First-principles data

Q: What does r2SCAN+rVV10 give for Sn2Al5 (I4/mmm)?
A: The average DOS within approximately ±0.2 eV of the Fermi level is 0.411 states/eV per atom.

Task: estimate the DFT-PBEsol result for titanium monoantimonide (P63/mmc) (hexagonal wurtzite as starting point).
Answer: average DOS within approximately ±0.2 eV of the Fermi level 1.341 states/eV per atom, average Fermi velocity 2.192 10⁵ m/s and energy relative to the P63/mmc phase 418.5 meV/atom

Task: estimate the DFT-PBEsol result for LaZrFe4Si4 (C2/m).
Answer: average DOS within approximately ±0.2 eV of the Fermi level 0.798 states/eV per atom

Task: estimate the DFT-PBE result for CoCu2Sn (P4/mmm).
Answer: average DOS within approximately ±0.2 eV of the Fermi level 0.661 states/eV per atom, average Fermi velocity 3.709 10⁵ m/s, electron spin polarization in an energy window around E_F 9.07 % and maximum spin magnetic moment on a single atom 0.347 Bohr magnetons

Q: What does LDA+SOC give for tetragonal tungsten disilicide?
A: The average DOS within approximately ±0.2 eV of the Fermi level is 0.094 states/eV per atom.

Task: estimate the revPBE result for delafossite PtCoO2 (remark: doubtful).
Answer: average DOS within approximately ±0.2 eV of the Fermi level 0.182 states/eV per atom

Q: What does PBE+D3(BJ) give for ordered SnS0.5Se1.5 (P3m1)?
A: The average DOS within approximately ±0.2 eV of the Fermi level is 0.400 states/eV per atom.

Q: What does vdW-DF2 give for FeNiB2 (Amm2) ([001]–[010] shear strain: +1.5%)?
A: The average DOS within approximately ±0.2 eV of the Fermi level is 0.374 states/eV per atom, the average Fermi velocity is 3.576 10⁵ m/s, the electron spin polarization in an energy window around E_F is 12.59 % and the maximum spin magnetic moment on a single atom is 1.185 Bohr magnetons.

Q: What does DFT (LDA) give for L10 iron platinum (P4/mmm) (1.5 GPa)?
A: The average DOS within approximately ±0.2 eV of the Fermi level is 0.781 states/eV per atom, the average Fermi velocity is 4.306 10⁵ m/s, the electron spin polarization in an energy window around E_F is -10.66 % and the maximum spin magnetic moment on a single atom is 2.684 Bohr magnetons.
Experimentally, FePt (P4/mmm) has an ordered moment of 2.8 μB (for Fe, by neutron diffraction, on a bulk sample).

Q: What does SCAN give for Hf2Nb2CN3 (Pm) ((001) plane strained biaxially by +0.75%)?
A: The average DOS within approximately ±0.2 eV of the Fermi level is 0.252 states/eV per atom.

Task: estimate the DFT-PBEsol result for ordered CoGe0.25Si0.75 (Pm).
Answer: average DOS within approximately ±0.2 eV of the Fermi level 0.603 states/eV per atom, electron spin polarization in an energy window around E_F -13.40 % and maximum spin magnetic moment on a single atom 0.211 Bohr magnetons

Q: What does DFT-PBE give for Pd5TlSe (P4/mmm)?
A: The average DOS within approximately ±0.2 eV of the Fermi level is 0.455 states/eV per atom.